[r²SCAN+D3(BJ)] HfSnS2Se2 [P-3m1], -0.5% biaxial strain in the (0001) plane: cell parameter a = 3.685 Å, c lattice constant = 12.13 Å, crystallographic density Dx = 6.044 g/cm³, average distance from each atom to its closest neighbor = 2.613 Å, min. S–1NN distance = 2.576 Å, longest S bond length in the first coordination shell = 2.576 Å
[r2SCAN] CsRbSn2O3 [R-3m], at 6 GPa: cell parameter a = 5.918 Å, c lattice constant = 14.73 Å, crystallographic density Dx = 5.619 g/cm³, average distance from each atom to its closest neighbor = 2.297 Å, min. Cs–1NN distance = 2.991 Å, longest Cs bond length in the first coordination shell = 2.991 Å
[r2SCAN] indium(III) sulfide [C2/m, monoclinic], +2% biaxial strain in the (001) plane: cell parameter a = 6.703 Å, unit cell dimension b = 11.62 Å, c lattice constant = 6.554 Å, crystallographic density Dx = 4.527 g/cm³, average distance from each atom to its closest neighbor = 2.584 Å, min. S–1NN distance = 2.575 Å; vs lab value: unstrained In2S3 (I41/amd): density 4.63 g/cm³
[r2SCAN] AuK3Se2 [R-3c, rhombohedral]: cell parameter a = 8.922 Å, c lattice constant = 18.21 Å, crystallographic density Dx = 3.747 g/cm³, average distance from each atom to its closest neighbor = 2.873 Å, average Se nearest-neighbor distance = 2.434 Å; vs lab value: a = 8.903, c = 18.09 Å (diffraction)
[r2SCAN] indium monotelluride [Fm-3m, cubic]: cell parameter a = 6.229 Å, crystallographic density Dx = 6.662 g/cm³, average distance from each atom to its closest neighbor = 3.114 Å, min. Te–1NN distance = 3.114 Å, longest Te bond length in the first coordination shell = 3.114 Å; vs lab value: a = 6.177 Å (298 K); InTe (I4/mcm): density 6.29 g/cm³ (298 K)
[r2SCAN] InPt3 [Cmmm, orthorhombic]: cell parameter a = 5.665 Å, unit cell dimension b = 7.532 Å, c lattice constant = 3.059 Å, crystallographic density Dx = 17.81 g/cm³, average distance from each atom to its closest neighbor = 2.809 Å; vs lab value: InPt3 (yixunite, Pm-3m): density 18.33 g/cm³
[r2SCAN] AlBAs2 [R3m], at 20 GPa: cell parameter a = 3.482 Å, c lattice constant = 35.56 Å, crystallographic density Dx = 5.007 g/cm³, average distance from each atom to its closest neighbor = 2.106 Å, min. Al–1NN distance = 2.253 Å, longest Al bond length in the first coordination shell = 2.334 Å
[r2SCAN] ordered Mo0.5W1.5Nb [P4/mmm, tetragonal]: cell parameter a = 3.200 Å, c lattice constant = 9.646 Å, crystallographic density Dx = 14.01 g/cm³, average distance from each atom to its closest neighbor = 2.764 Å, average distance from Mo to its 8 nearest neighbors = 2.745 Å
[r2SCAN] Zn3HgMg2O6 [P3m1, trigonal]: cell parameter a = 3.258 Å, c lattice constant = 16.41 Å, crystallographic density Dx = 5.957 g/cm³, average distance from each atom to its closest neighbor = 1.980 Å
[r2SCAN] In2GaN3 [P-3m1], -1.5% uniaxial strain along [0001]: cell parameter a = 3.206 Å, c lattice constant = 7.738 Å, crystallographic density Dx = 8.232 g/cm³, average distance from each atom to its closest neighbor = 2.234 Å, min. N–1NN distance = 2.178 Å, longest N bond length in the first coordination shell = 2.305 Å
[r2SCAN] silver indium selenide [R-3m, rhombohedral], -1.5% uniaxial strain along [1-100]: cell parameter a = 3.924 Å, c lattice constant = 20.01 Å, crystallographic density Dx = 7.040 g/cm³, average distance from each atom to its closest neighbor = 2.784 Å, min. Se–1NN distance = 2.759 Å, longest Se bond length in the first coordination shell = 2.870 Å; vs lab value: AgInSe2 (α-NaFeO2 type, R-3m): a = 3.947, c = 19.884 Å (300 K, high-pressure phase, metastable at 1 bar); unstrained AgInSe2 (chalcopyrite, I-42d): density 5.81 g/cm³ (X-ray)
[HSE06] ordered CdS0.2Te0.8 [R3m, rhombohedral], +1.6% uniaxial strain along [1-100]: cell parameter a = 4.594 Å, c lattice constant = 55.53 Å, crystallographic density Dx = 5.485 g/cm³, average distance from each atom to its closest neighbor = 2.753 Å, min. Cd–1NN distance = 2.549 Å, longest Cd bond length in the first coordination shell = 2.838 Å